Calculated properties

Compound & Symmetry & Case & experiment & Theory & Remark & Result \\
\hline
Al$_{3}$As$_{2}$Sb & P3m1, #156 & - & - & HSE & - & calculated lowest direct bandgap 1.523 eV \\
KFeF$_{3}$ (potassium iron(II) fluoride) & Pm$\bar{3}$m, #221 & - & ordered moment 4.4 μB (perovskite, for Fe, neutron diffraction) & GGA-PBEsol & not the ground state & largest local spin magnetic moment μ$_{spin}$ 3.288 Bohr magnetons \\
6H-zinc selenide & - & uniaxial strain ∥ [1$\bar{1}$00]: +3% & unstrained ZnSe (F-43m): volume 22.55 Å³/atom (diffraction) & Stillinger-Weber (force field) & - & volume 23 Å³ per atom \\
Ga$_{8}$Te$_{3}$Se$_{3}$S$_{2}$ & Cm, #8 & uniaxial strain ∥ [010]: +3% & - & PBE+D3(BJ) & - & strain energy 5.109 meV atom⁻¹; stress along the uniaxial loading direction (positive for tension) 2.144 GPa \\
PtNiSi & P6$_{3}$/mmc, #194 & - & - & revPBE & without LO-TO splitting & maximum zone-center phonon frequency (no LO-TO splitting) 349 cm^-1 \\
Bi$_{2}$O$_{2}$Se (bismuth oxyselenide) & I4/mmm, #139 & uniaxial strain ∥ [001]: -4.5% & - & PBE+D3(BJ) & without LO-TO splitting & maximum zone-center phonon frequency (no LO-TO splitting) 443 cm^-1 \\
ZrGe3O8 & C222 & -3% biaxial strain in the (100) plane, other dimensions held & - & GGA-PBEsol & - & calculated electronic band gap 3.0 eV \\
Ti$_{2}$SiGe & C2/m, #12 & - & - & GGA-PBE & - & average DOS within approximately ±0.2 eV of the Fermi level 0.532 states/eV per atom; G$_{Hill}$ 53.91 GPa; Young's modulus E in the Hill approximation 141.1 GPa \\
Ta$_{2}$Nb$_{4}$AsP$_{5}$ & Imm2, #44 & - & - & PET-OMAD-S (machine-learned potential) & - & lowest optical-branch frequency at the BZ center (negative for an imaginary mode) 56.75 cm^-1 \\
NbTaCSi & R3m, #160 & P = 10 GPa & - & PET-OMAD-S (machine-learned potential) & - & volume 13 Å³ per atom \\
KLaTi$_{2}$O$_{6}$ & Amm2, #38 & - & - & GGA-PBEsol & - & conduction-band effective mass 0.97 m0 \\
AlZn & P4/mmm, #123 & - & - & PET-MAD-S 1.6 (machine-learned potential) & without LO-TO splitting & maximum zone-center phonon frequency (no LO-TO splitting) 211 cm^-1 \\
cubic perovskite potassium lead tribromide & - & - & - & SevenNet-l3i5 (machine-learned potential) & - & G$_{Hill}$ 7.03 GPa; Young's modulus E in the Hill approximation 18.77 GPa; elastic stiffness constant C$_{11}$ 44.25 GPa; elastic stiffness constant C$_{12}$ 6.34 GPa; elastic stiffness constant C$_{44}$ 3.08 GPa; ν (Hill average) 0.335 \\
PbHgS$_{2}$ & P3m1, #156 & at the lattice parameters of PbCdS$_{2}$ & - & GGA-PBE & - & average nearest-neighbor distance 2.645 Å; mean distance between the mercury site and the 4 closest atoms 2.591 Å \\
Cr$_{4}$GaSe$_{8}$ & F$\bar{4}$3m, #216 & - & - & SevenNet-l3i5 (machine-learned potential) & without LO-TO splitting & maximum zone-center phonon frequency (no LO-TO splitting) 272 cm^-1 \\
Ba$_{2}$SrTi$_{3}$O$_{9}$ & Amm2, #38 & biaxially strained by +1.6% in the (001) plane & - & GGA-PBEsol & - & volume 13 Å³ per atom \\
TaMo$_{5}$ & Cmmm, #65 & +2% equibiaxial strain in (001), other strain components zero & - & MACE-MPA-0 (machine-learned potential) & - & strain energy 27.46 meV atom⁻¹; ⟨σ$_{∥}$⟩ (tension positive) 12.90 GPa \\
Co$_{2}$B (dicobalt boride) & I4/mcm, #140 & - & ordered moment 0.764 μB (for Co, saturation magnetization) & LDA & - & average DOS within approximately ±0.2 eV of the Fermi level 1.086 states/eV per atom; spin polarization P close to the Fermi level -46.89 %; largest local spin magnetic moment μ$_{spin}$ 0.795 Bohr magnetons \\
Sn$_{2}$GeSe$_{6}$ & P$\bar{3}$1m, #162 & P = 4.5 GPa & - & PBE+D3(BJ) & - & lowest optical-branch frequency at the BZ center (negative for an imaginary mode) 42.63 cm^-1 \\
InCoF$_{4}$ & P2$_{1}$/c, #14 & - & - & r²SCAN & - & largest local spin magnetic moment μ$_{spin}$ 2.750 Bohr magnetons \\
SiC & P63/mmc & - & SiC (4-layer polytype, P63mc): Young's modulus 434 GPa (ceramic, mixed 4H/6H, powder with 0.98 wt% O, 3.12 g/cm3); SiC (phase not stated): shear modulus 186 GPa & GFN1-xTB (tight binding) & - & G$_{Hill}$ 120.5 GPa; Young's modulus E in the Hill approximation 300.5 GPa; elastic stiffness constant C$_{11}$ 374.9 GPa; elastic stiffness constant C$_{12}$ 113.8 GPa; elastic stiffness constant C$_{13}$ 90.68 GPa; elastic stiffness constant C$_{33}$ 442.1 GPa \\
In5PAs4 & R3m & - & - & HSE03 & - & calculated electronic band gap 0.4 eV \\
PdNi$_{3}$Si$_{4}$ & Pm, #6 & biaxially strained by +2.25% in the (100) plane & - & r²SCAN & - & average DOS within approximately ±0.2 eV of the Fermi level 0.298 states/eV per atom \\
ZrTiH$_{2}$ & Pmm2, #25 & - & - & GGA-PBE & - & a-axis lattice constant 3.088 Å; b lattice parameter 3.113 Å; unit-cell parameter c 14.42 Å; calculated density 5.071 g/cm³; average nearest-neighbor distance 1.939 Å \\
Ag$_{3}$CuIn$_{4}$ & Pmm2, #25 & - & - & r²SCAN & - & volume 20 Å³ per atom \\
trigonal VInS2Se2 & P3m1, trigonal & on the lattice of BiVS2Se2 & - & r2SCAN+rVV10 & - & total magnetic moment per atom 0.1 Bohr magnetons per atom \\
Ba$_{2}$La$_{2}$MnO$_{6}$ & I4/mmm, #139 & under uniaxial strain of -1.5% in the [110] direction, other dimensions fixed & - & PW91 & - & total magnetic moment per atom 0.4 Bohr magnetons per atom \\
Li$_{2}$PbGeTe$_{4}$ & I$\bar{4}$, #82 & - & - & GGA-PBEsol & - & enthalpy of formation -0.4 eV atom⁻¹ \\
B2 CoFe & - & P = 3 GPa & CoFe (CuZn type, Pm-3m) at ambient pressure: ordered moment 3 μB (for Fe, ordered state) & r2SCAN+rVV10 & - & average DOS within approximately ±0.2 eV of the Fermi level 0.360 states/eV per atom; average electron speed at the Fermi level 6.412 10⁵ m/s; spin polarization P close to the Fermi level -29.36 %; largest local spin magnetic moment μ$_{spin}$ 3.012 Bohr magnetons \\
PbSrHf$_{2}$O$_{6}$ & P4/mmm, #123 & P = 3 GPa & - & LDA & - & calculated electronic band gap 3.1 eV \\
Sr$_{2}$RuFeO$_{6}$ & P4/mmm, #123 & uniaxial strain ∥ [110]: +1.5% & - & GGA-PBEsol & - & average DOS within approximately ±0.2 eV of the Fermi level 0.425 states/eV per atom; spin polarization P close to the Fermi level 21.28 %; largest local spin magnetic moment μ$_{spin}$ 2.979 Bohr magnetons; strain energy 1.459 meV atom⁻¹; stress along the uniaxial loading direction (positive for tension) 2.518 GPa \\
CoCl$_{2}$ (cobalt(II) chloride) & - & freestanding sheet, uniaxial Δa/a$_{0}$ = +2%, with a the shortest lattice vector & - & SevenNet-0 (machine-learned potential) & - & strain energy 1.602 meV atom⁻¹; in-plane uniaxial stress (+ tensile, − compressive) 0.708 N/m \\